Computed values

revPBE+D3(BJ) gives CdI2-type SnSe<sub>2</sub> a volume per atom of 24.8 A^3/atom. Experimentally, SnSe2 (P-3m1) has a volume of 25.64 Å³/atom (diffraction). PBEsol gives cubic Na3SbSe4 (space group I-43m) a theoretical band gap E<sub>g</sub> of 0.88 eV. r²SCAN predicts that Ga<sub>2</sub>AlSb<sub>3</sub> (space group Imm2) (remark: without LO-TO splitting) has a highest optical phonon frequency at Γ of 318 cm^-1. PBEsol gives Bi<sub>2</sub>Sb<sub>2</sub>P<sub>3</sub>Br<sub>3</sub> (space group Cm) (lattice fixed to that of Bi<sub>2</sub>Sb<sub>2</sub>P<sub>3</sub>I<sub>3</sub>) a theoretical band gap E<sub>g</sub> of 0.00 eV. PBEsol predicts that Mn<sub>3</sub>GaN (space group Pm-3m) has an average DOS within approximately ±0.2 eV of the Fermi level of 0.672 states/eV per atom, a spin polarization P close to the Fermi level of -28.46 % and a largest local magnetic moment (spin contribution) of 0.993 μB. As measured, Mn3GaN (Pm-3m) has an ordered moment of 2.34 μB (cubic, for Mn, 4.2 K). PBE predicts that W<sub>3</sub>MoSe<sub>5</sub>Te<sub>3</sub> (space group Pm) (sheared by +5.4% between the [010] and [001] axes) (remark: doubtful) has an orientationally averaged effective hole mass (harmonic average) of 1.038 m₀. PBEsol predicts that YInAlN<sub>3</sub> (space group P3m1) ((0001) in-plane biaxial strain of -3%) (remark: doubtful) has an orientationally averaged effective hole mass (harmonic average) of 0.640 m₀. PBE gives Y3ScCu4 (space group Im-3m) (+1% biaxial strain in the (111) plane) a volume per atom of 20.4 A^3/atom. BLYP gives AlB<sub>3</sub>N<sub>2</sub>P<sub>2</sub> (space group R3m) (lattice fixed to that of AlB<sub>3</sub>N<sub>2</sub>As<sub>2</sub>) a theoretical smallest valence-to-conduction band gap at the same k-point of 0.865 eV. PBE gives Sr2LaTaAs4 (space group C2/m) (+0.5% uniaxial strain along [010]) a lattice constant a of 14.46 angstrom, a lattice parameter b of 4.142 angstrom, a c of 7.256 angstrom, a theoretical density of 6.173 g/cm^3, a nearest-neighbor distance averaged over all atoms of 2.839 angstrom and a shortest bond length from Sr to its first coordination sphere of 3.096 angstrom. PBEsol predicts that Ta<sub>4</sub>WC<sub>5</sub> (space group R-3m) (remark: doubtful: it includes the strain energy of another functional's geometry) has an E<sub>f</sub> of -0.53 eV atom⁻¹. PBE predicts that Al4Ga4Sb5As3 (space group P3m1) has a volume per atom of 27.6 A^3/atom. PBE0@PBE predicts that ZnCO<sub>3</sub> (space group R-3c) (lattice fixed to that of CdCO<sub>3</sub>) has a theoretical band gap E<sub>g</sub> of 4.79 eV. PBE gives Ga7Te10 (space group R32) (-2% biaxial strain in the (0001) plane) a lattice constant a of 14.42 angstrom, a c of 18.29 angstrom, a theoretical density of 5.337 g/cm^3, a nearest-neighbor distance averaged over all atoms of 2.628 angstrom, a shortest bond length from Te to its first coordination sphere of 2.590 angstrom and a distance from tellurium to the furthest atom in its first coordination sphere of 2.708 angstrom. Experimentally, unstrained Ga7Te10 (R32) has a = 14.323, c = 17.855 Å (diffraction). GFN1-xTB (tight binding) predicts that SiGe (space group Pmma) (-0.8% uniaxial strain along [001]) has a lowest zone-center optical phonon frequency (negative if imaginary) of 82.63 cm^-1. PBE gives SnSiGe2 (space group P3m1) (-1.2% uniaxial strain along [11-20]) a lattice constant a of 4.176 angstrom, a c of 13.74 angstrom, a theoretical density of 4.713 g/cm^3, a nearest-neighbor distance averaged over all atoms of 2.504 angstrom, a shortest bond length from Ge to its first coordination sphere of 2.418 angstrom and a distance from germanium to the furthest atom in its first coordination sphere of 2.682 angstrom. r2SCAN+rVV10 gives CuO (space group Cmce) an average DOS within approximately ±0.2 eV of the Fermi level of 0.644 states/eV per atom. PBE predicts that a sheet of NbSe<sub>2</sub> (under an in-plane biaxial strain of -1.2%) has a lowest zone-center optical phonon frequency (negative if imaginary) of 127.1 cm^-1. EAM (force field) gives TiMoCo (space group Ima2) a volume per atom of 14.8 A^3/atom. PBEsol gives NaTlSb<sub>2</sub>Se<sub>4</sub> (space group C2/m) (uniaxial strain ∥ [001]: +1%) a lowest zone-center optical phonon frequency (negative if imaginary) of 46.90 cm^-1. SCAN gives NaNbO2S (space group P4/mmm) (at 10 GPa) a theoretical band gap E<sub>g</sub> of 1.28 eV. AM05 gives Ta<sub>2</sub>Sn (space group P6<sub>3</sub>/mmc) (remark: doubtful: it includes the strain energy of another functional's geometry) an E<sub>f</sub> of 0.15 eV atom⁻¹. PBE gives wurtzite InP (space group P63mc) a theoretical band gap E<sub>g</sub> of 0.49 eV. Measurements on InP (P63mc) find a band gap of 1.42 eV (nanostructure, 300 K, photoluminescence). PET-MAD-S 1.6 (machine-learned potential) gives ordered Ta<sub>0.4</sub>Nb<sub>0.6</sub>N (space group R-3m) a C44 of 155.7 GPa, a VRH Poisson's ratio of 0.345, a polycrystalline P-wave velocity of 5.685 km/s, a speed of sound (shear waves, polycrystal) of 2.769 km/s and a Θ<sub>D</sub> (elastic) of 418.9 K. PBEsol gives LiCo<sub>2</sub>S<sub>2</sub>O<sub>2</sub> (space group Cm) ((001) in-plane biaxial strain of +1.6%) (remark: doubtful) an average DOS within approximately ±0.4 eV of the Fermi level of 0.572 states/eV per atom. PBE predicts that Sc3In2AlN6 (space group P3m1) has a volume per atom of 14.4 A^3/atom. r²SCAN predicts that MoSiO<sub>4</sub> (space group Cmmm) (lattice fixed to that of MoGeO<sub>4</sub>) has a net magnetization of 0.00 μB/atom. PBE predicts that Tb2Ni3Zn4Ga5 (space group Cmcm) has a volume per atom of 15.9 A^3/atom. PBEsol predicts that MgSiAs<sub>2</sub> (space group Pna2<sub>1</sub>) has a theoretical density of 3.574 g/cm^3, a nearest-neighbor distance averaged over all atoms of 2.412 angstrom, a lattice constant a of 6.838 angstrom, a lattice parameter b of 8.332 angstrom, a c of 6.597 angstrom and an average of the 2 shortest interatomic distances from the As site of 2.361 angstrom. PBEsol gives TbH<sub>2</sub> (space group Fm-3m) (remark: not the ground state) a net magnetization of 1.97 μB/atom. PET-OMAD-S (machine-learned potential) gives ordered Hf<sub>0.625</sub>Zr<sub>0.375</sub>N (space group Cm) (uniaxial strain ∥ [010]: -2%) a strain-induced change in total energy of 4.633 meV per atom and a uniaxial normal stress (compression negative) of -6.520 GPa. GFN1-xTB (tight binding) predicts that ordered Sn<sub>0.25</sub>Si<sub>0.75</sub> (space group P-4m2) has a volume per atom of 24.1 A^3/atom.